| Crystal | Space group | Case | Method | Remark | Result | expt. |
|---|---|---|---|---|---|---|
| Cu3Rh(100) | I4/mmm | 5.5 Å film | HSE06 | doubtful: it includes the strain energy of another functional's geometry | surface energy per unit area 1.70 J/m^2 | - |
| Co3Rh(110) | P4/mmm | 3.6 Å film | LDA | doubtful: it includes the strain energy of another functional's geometry | surface energy per unit area 3.23 J/m^2 | - |
| Au4Rb3Cs(11-20) | R-3m | 11.5 Å film | PBEsol | - | ionization energy 2.51 eV | - |
| GaZnRhIr | F-43m | - | r2SCAN+SOC | - | formation energy per atom -0.53 eV atom⁻¹ | - |
| InPd2Zr | - | (110)-oriented film, about 7 Å thick, with Pb for the outermost In | HSE06 | doubtful | electronic density of states near the Fermi level (within about 0.2 eV) 0.312 states/eV per atom | - |
| Ga2TeSe | C2/m | - | HSE06+D3(BJ) | - | calculated bandgap energy 1.30 eV | GaTe0.5Se0.5 (alloy, monoclinic, C2/m): band gap 1.8 eV (nanostructure, photoluminescence) |
| TiHf3Se6Te2 | P2/m | I dopant on a Te site (I_Te), 1 in 4 | r²SCAN | - | electronic density of states near the Fermi level (within about 0.4 eV) 0.344 states/eV per atom | - |
| CrIr2Zn | P4/mmm | - | LDA | doubtful: it includes the strain energy of another functional's geometry | formation energy per atom -0.22 eV atom⁻¹ | - |
| NiPt5As | Pmmm | Sn dopant on an As site (Sn_As), 1 in 4 | PET-OMat-S (machine-learned potential) | - | substitution energy -0.08 eV | - |
| Al6Fe | Cmcm | Sc dopant on an Al site (Sc_Al) (site 2 of 3), 1 in 24 | PBEsol | - | substitution energy -0.55 eV | - |
| AgPt2Sc4(10-11) | R-3m | 3.9 Å film | PBEsol | - | average nearest-neighbor distance 2.617 Å; slab thickness d between the centres of the outermost atoms 3.189 Å; shortest nearest-neighbor distance 2.559 Å | - |
| Na2CrO4 | I-42m | neutral Cr-on-Na antisite, 28-atom cell | evGW0@r2SCAN | - | calculated largest Eg near the Fermi energy 2.180 eV | - |